Simulation summary

formula; space group; case; theory; remark; result; experimental value
Pb2S; Pmmn, #59; -; r2SCAN+rVV10; -; heat of formation -0.43 eV atom⁻¹; -
ThFeSi; P4/nmm, #129; -; DFT (r2SCAN); -; "calculated density 9.12 g/cm³; energy relative to the most stable decomposition products 2 meV per atom; atomisation energy per atom 5.60 eV atom⁻¹; density of states at the Fermi level 0.56 per eV per atom"; -
Ta2WC3 (01-13); P-3m1, #164; -; DFT (r2SCAN); -; surface formation energy 1.80 J m-2; -
In3Ge2; P-3m1, #164; -; PET-MAD, harmonic, on a structure that the potential relaxed and DFT didn't; -; "frequency of the softest zone-centre optic mode with a machine-learning interatomic potential (negative when imaginary) 4 cm-1; ML-potential frequency of the top Gamma-point phonon excluding the LO shift 296 cm-1; MLIP-predicted frequency of the softest cell-doubling mode (negative for an unstable mode) -27 cm-1; most negative phonon frequency (MLIP, 0 if no imaginary modes) -27 cm-1; highest phonon frequency from a machine-learned interatomic potential 296 cm-1"; -
Ni2InGaO5; P21/m, #11; -; r2SCAN+U; -; "calculated density 6.42 g/cm³; energy relative to the most stable decomposition products 39 meV per atom"; -
TlPb2O2I; P21/m, #11; -; r2SCAN+rVV10; -; incompressibility 25 GPa; -
FeCN3H6S2; P21/c, #14; -; r2SCAN+rVV10; -; net spin moment 0.00 μB/atom; -
Ti3Ru2Ir3Si2O20; Cmm2, #35; species: H2; r2SCAN+U; -; "energy release (−ΔE) on reactive uptake of H2 1.71 eV per molecule; H2 mass uptake (step 1) 0.31 %"; -
Sc2TiAl; P3m1; -; DFT (r2SCAN); -; calculated band gap 0.00 eV; -
Mg3VO4; Cmm2, #35; -; DFT (r2SCAN); -; "calculated density 4.14 g/cm³; energy relative to the most stable decomposition products 13 meV per atom; atomisation energy per atom 5.43 eV atom⁻¹"; -
Zr3O5(O2); P21/m, #11; -; r2SCAN+rVV10; -; volume 11.4 Å3/atom; -
LaNbF7; P-1, #2; -; r2SCAN+rVV10; -; calculated direct gap Eg^dir 0.97 eV; -
guanajuatite (Bi2Se3); -; -; r2SCAN+D4; -; volume 30.3 Å3/atom; volume = 28.11 Å³/atom (diffraction)
Er2Y2Fe2NiCuC4; P-4m2, #115; -; DFT (r2SCAN); -; heat of formation -0.37 eV atom⁻¹; -
Y2Cu2O5; P21/m, #11; -; r2SCAN+U; -; calculated direct gap Eg^dir 1.13 eV; -
pyrite ReN2; -; -; DFT (r2SCAN); -; "max. atomic moment 1.51 μ_B; magnetization 0.00 T; FM stabilisation energy against the most favourable competing order -21 meV per magnetic atom"; -
Cr3Si-type Nb3Al; -; -; DFT (PBEsol); -; "calculated density 7.46 g/cm³; energy relative to the most stable decomposition products 38 meV per atom; density of states at the Fermi level 1.63 per eV per atom"; density = 7.3 g/cm³ (A15)
NaSrNbVO6; I4122, #98; -; DFT (r2SCAN); -; "max. atomic moment 0.95 μ_B; magnetization 0.10 T; absolute DOS spin polarization at EF 100 %; FM stabilisation energy against the most favourable competing order 6 meV per magnetic atom"; -
SrCaMoTe4; P2/m, #10; -; DFT (r2SCAN); -; volume 32.3 Å3/atom; -
Zn2Al2PN5; Pna21; -; r2SCAN+rVV10; -; "calculated density 4.58 g/cm³; energy relative to the most stable decomposition products -27 meV per atom; atomisation energy per atom 4.90 eV atom⁻¹"; -
ScIr6Sn; Fm-3m, #225; -; DFT (r2SCAN); -; calculated band gap 0.00 eV; -
NiCo2S6; Pbca, #61; -; DFT (r2SCAN); the magnetic order is undecided; "max. atomic moment 1.25 μ_B; magnetization 0.18 T; absolute DOS spin polarization at EF 100 %; FM stabilisation energy against the most favourable competing order -3 meV per magnetic atom"; -
Ru3Ge2; P21/m, #11; -; DFT (r2SCAN); -; volume 13.7 Å3/atom; -
Lu4Zr2MnCo9Si2; P-3m1, #164; -; DFT (r2SCAN); -; volume 14.5 Å3/atom; -
Pt2IrO6; P42/mnm, #136; -; DFT (r2SCAN); -; "calculated density 11.55 g/cm³; atomisation energy per atom 4.65 eV atom⁻¹; density of states at the Fermi level 0.136 per eV per atom"; -
MoNi4P; P-62m, #189; -; DFT (r2SCAN); -; "max. atomic moment 0.73 μ_B; magnetization 0.49 T; absolute DOS spin polarization at EF 37 %; FM stabilisation energy against the most favourable competing order 25 meV per magnetic atom"; -
CuNbO4; Imma; -; DFT (r2SCAN); -; "calculated density 4.65 g/cm³; energy relative to the most stable decomposition products 108 meV per atom; atomisation energy per atom 5.45 eV atom⁻¹"; -
TiO2; C2, #5; -; DFT (r2SCAN); -; "Debye average elastic wave velocity (vm) 3.12 km s⁻¹; max. P-wave velocity VP over all directions 6.79 km s⁻¹; minimum acoustic velocity v_min over all propagation directions 1.84 km s⁻¹; Zac (polycrystalline) 15.1 MRayl; minimum lattice thermal conductivity at 300 K (Cahill model) 0.93 W/(m·K)"; -
Cs2AgBi; Cmcm, #63; -; r2SCAN+rVV10; -; heat of formation -0.43 eV atom⁻¹; -
Hg2OS; P1, #1; -; r2SCAN+rVV10; -; "calculated density 8.98 g/cm³; energy relative to the most stable decomposition products 10 meV per atom; atomisation energy per atom 2.41 eV atom⁻¹; density of states at the Fermi level 0.06 per eV per atom"; -
HfTiFe4; F-43m, #216; -; DFT (r2SCAN); -; heat of formation -0.24 eV atom⁻¹; -
BaLaSbO5; I4/mmm, #139; -; DFT (r2SCAN); -; calculated direct gap Eg^dir 3.16 eV; -